LDA run on K2CdTiO4 (space group I-4) finished: mean electron effective mass = 0.68 m_e
r²SCAN+D3(BJ) run on orthorhombic HgZn₂Au₆Pt₃ (space group Cmm2, No. 35) finished: volume = 16.3 Å³/atom
MS1 run on Ga4B3P7 (space group R3m), on the lattice of Ga4B3As7 finished: calculated smallest direct gap = 1.382 eV
PBEsol run on orthorhombic AgLa (space group Cmcm, No. 63) finished: volume = 27.2 Å³/atom; vs experiment: AgLa (Pm-3m): volume = 26.58 Å³/atom (diffraction)
HISS run on rock-salt GeSe (space group Fm-3m) finished: calculated band gap = 0.59 eV; vs experiment: GeSe (orthorhombic, Pnma): band gap = 1.14 eV (single crystal)
r2SCAN run on rhombohedral Au (gold) (space group R3̄m, No. 166) finished: bulk modulus = 153 GPa; vs experiment: Au (Fm-3m): bulk modulus = 165 GPa (typical value)
LDA run on HgScAu2Si2 (space group P-6m2) finished: volume = 17.5 Å³/atom
GFN1-xTB (tight binding) run on tetragonal Ga₆P₂As₃Sb (space group P4̄m2, No. 115) finished: lowest optical phonon at the zone centre (negative if imaginary) = 30.67 cm⁻¹
r²SCAN0+SOC run on LiGaS2 (space group I-42d) finished: calculated band gap = 5.22 eV; vs experiment: LiGaS2 (orthorhombic Pna21): band gap = 4.15 eV (single crystal, optical absorption)
PBEsol run on cubic VRbCl₆ (space group F4̄3m, No. 216) finished: shear modulus (Hill average) = 2.72 GPa, Young's modulus (Hill average) = 7.34 GPa, elastic constant C11 = 10.26 GPa, elastic constant C12 = 7.11 GPa, elastic constant C44 = 3.92 GPa
PBEsol run on orthorhombic AuCuRuV (space group Pmmm, No. 47) finished: longitudinal speed of sound in a polycrystal = 5.115 km/s, transverse speed of sound in a polycrystal = 2.553 km/s, elastic Debye temperature = 357.2 K
RS-DDH run on trigonal ordered Mg₀.₅Zn₀.₅S (space group P3m1, No. 156), uniaxial strain ε = +2% along [11̄00] finished: calculated smallest direct gap = 4.043 eV
r2SCAN run on tetragonal Ti₂Zr₃Mg (space group P4/mmm, No. 123) finished: formation energy = 0.03 eV/atom
HSE06 run on orthorhombic Rh₆Li₃Si₂Ge (space group Immm, No. 71) finished: formation energy = -0.98 eV/atom
SevenNet-l3i5 (machine-learned potential) run on trigonal Mn₂CaAs₂ (space group P3̄m1, No. 164) (remark: not the ground state; without LO-TO splitting) finished: highest zone-center phonon frequency = 234 cm-1
HSE06 run on monoclinic Fe₂TlNaS₄ (space group C2, No. 5) finished: calculated band gap = 1.95 eV
HSE06 run on ZrPtCuSn (space group F-43m) finished: volume = 17.4 Å³/atom
PBEsol run on Ta3Pd2 (space group I4/mmm), on the lattice of V3Pd2 finished: resistivity times mean free path, ρλ (along c) = 20.25 10⁻¹⁶ Ω m²
LDA run on orthorhombic HfCa₅BaO₈ (space group Immm, No. 71) finished: volume = 14.8 Å³/atom
r2SCAN run on trigonal ordered Al₀.₂₅Ga₀.₇₅P (space group P3m1, No. 156), +5.4% [0001]/[11̄00] shear strain finished: lowest optical phonon at the zone centre (negative if imaginary) = 65.79 cm⁻¹
HSE06 run on wurtzite magnesium selenide (space group P6₃mc, No. 186), under biaxial strain of -3% in the (101̄0) plane finished: calculated smallest direct gap = 3.601 eV, energy relative to the unstrained cell = 10.31 meV/atom, mean in-plane stress, positive in tension = -2.070 GPa; vs experiment: unstrained MgSe (zinc blende, F-43m): band gap = 4.05 eV (300 K)
r2SCAN run on orthorhombic Ga₂B₃P₅ (space group Imm2, No. 44) finished: longitudinal speed of sound in a polycrystal = 8.465 km/s, transverse speed of sound in a polycrystal = 5.323 km/s, elastic Debye temperature = 712.4 K
PET-MAD-S 1.6+D3(BJ) (machine-learned potential) run on BiAsTe2S (space group P2/m), on the lattice of BiSbTe2S finished: lowest optical phonon at the zone centre (negative if imaginary) = -81.00 cm⁻¹
PBEsol run on HfTa2VC2 (space group Pm), on the lattice of TiTa2VC2 finished: electron-phonon coupling constant λ = 0.176, electrons' mean free path at 300 K = 12.41 nm